When K$_2$S$_3$O$_{10}$ [C2] is calculated with r²SCAN, the calculated VBM–CBM gap is 5.94 eV. We ran r²SCAN on Sn$_2$Y [Cmcm] and found that its ρ$_{calc}$ is 6.85 g cm⁻³, its signed distance to the hull of all other phases (positive above) is -20 meV atom⁻¹, its cohesive energy per atom is 4.19 eV atom⁻¹ and its DOS at the Fermi level is 0.39 per eV per atom. When Th2AlAs [Cmcm] is calculated with HSE06, the calculated VBM–CBM gap is 0.00 eV. When Hg$_2$S [P3$_1$21] is calculated with HSE06+D3, the total magnetic moment per atom is 0.00 Bohr magnetons per atom. When AlSc$_2$Li [Fm-3m] is calculated with GGA-PBE, the ρ$_{calc}$ is 2.56 g cm⁻³, the signed distance to the hull of all other phases (positive above) is 31 meV atom⁻¹, the cohesive energy per atom is 3.55 eV atom⁻¹ and the DOS at the Fermi level is 0.95 per eV per atom. We ran r²SCAN on IrCoGdSi$_2$ [I-4m2] and found that its ρ$_{calc}$ is 9.84 g cm⁻³, its signed distance to the hull of all other phases (positive above) is -1 meV atom⁻¹, its cohesive energy per atom is 5.98 eV atom⁻¹ and its DOS at the Fermi level is 0.30 per eV per atom. When Hg$_2$P$_2$Se$_5$S [Cc] is calculated with r²SCAN+rVV10, the cell volume per atom is 25.1 Å³ per atom. When KNO2 [P21/c] is calculated with r²SCAN, the formation energy is -0.98 eV atom⁻¹. In experiments on KNO2 (rhombic), the formation enthalpy is -88.39 kcal/mol (298 K). We ran optB86b-vdW on CsLaAc4Bi4S2 [P-3m1] and found that its ρ$_{calc}$ is 7.68 g cm⁻³ and its signed distance to the hull of all other phases (positive above) is 26 meV atom⁻¹. When Ga$_3$Lu [P6$_3$/mmc] is calculated with r²SCAN, the formation energy is -0.49 eV atom⁻¹. Experiment gives Ga3Lu (Pm-3m) a formation enthalpy of -209 kJ/mol, or -0.541 eV/atom (high-temperature direct synthesis calorimetry). When ZnPt$_5$Mn$_2$ [P4mm] is calculated with r²SCAN, the maximum magnetic moment on an individual atom is 4.01 μB, the saturation magnetisation μ_0M_s is 0.00 T, the unsigned degree of spin polarisation at E$_F$ is 0.0 % and the energy gain of the FM state over the most stable alternative spin configuration is -202.6 meV per magnetic atom. When Os$_3$V$_2$Si [P-3m1] is calculated with r²SCAN, the cell volume per atom is 13.2 Å³ per atom.